Calculated properties

Within RPBE, the (11-20) surface of NiTiSi4 [R-3m] (t_film = 3.7 Å) is found to have a calculated bandgap of 0.00 eV.

SnZnTe2 [P4/mmm] was studied in SCAN, where its calculated bandgap equals 0.00 eV.

Within DFT (PBE), the (001) surface of AgZrGe [I4/mmm] (t_film = 21.5 Å) is found to have a calculated bandgap of 0.00 eV.

Experimentally, bulk TiSi2 (C49, Cmcm) has a band gap of 0 eV (metallic, no gap). The (001) surface of C49 TiSi2 [Cmcm] (7.1 Å film) was studied in DFT (PBEsol), where its calculated bandgap equals 0.00 eV.

Within DFT (r2SCAN), a thin (010)-oriented layer of HfO2 (ca. 8 Å thick) is found to have a calculated bandgap of 2.31 eV.

Within WC, CoPd2Ni [P-6m2] is found to have a calculated bandgap of 0.00 eV.

Within DFT (PBE), ReLi5O6 [C2/m] is found to have a calculated bandgap of 2.28 eV.

Measurements on NiPS3 (C2/m) find an optical gap of 1.42 eV (nanostructure, 17 layers, absorbance onset). Within DFT (r2SCAN), an isolated sheet of NiPS3 [C2/m] (1-layer) (remark: not the ground state) is found to have a calculated bandgap of 0.81 eV.

Experimentally, bulk TaP (I41md) has a band gap of 0 eV (metallic, no gap). Within DFT (PBE), the (110) surface of TaP [I41md] (4.7 Å film) is found to have a calculated bandgap of 0.00 eV.

Measurements on bulk SiC (4H, P63mc) find a band gap of 3.2 eV (300 K). The (10-10) surface of 4H-SiC (8.0 Å thick hydrogen-passivated film) was studied in PBE0@PBE, where its calculated bandgap equals 4.42 eV.

ordered Cs0.5K0.5 [Pm-3m] was studied in DFT (r2SCAN), where its calculated bandgap equals 0.00 eV.

As measured, bulk GaP (zincblende, F-43m) has a band gap of 2.25 eV (300 K). Within HSE06@PBE, the (110) surface of GaP (t_film = 11.7 Å) is found to have a calculated bandgap of 1.86 eV.

Within mBJ, ordered Cs0.25K0.75AgO [Imm2] is found to have a calculated bandgap of 2.61 eV.

When AlP (F-43m) is measured, the band gap is 2.45 eV (zincblende, 298 K, indirect). Within GW (G₀W₀@PBE), zinc-blende AlP [F-43m] is found to have a calculated bandgap of 2.29 eV.

A thin (001)-oriented layer of Ru (ca. 10 Å thick, outermost ruthenium exchanged for cobalt) was studied in DFT (PBEsol), where its calculated bandgap equals 0.00 eV.

WTiGe2Si2 [F222] was studied in optB86b-vdW, where its calculated bandgap equals 0.00 eV.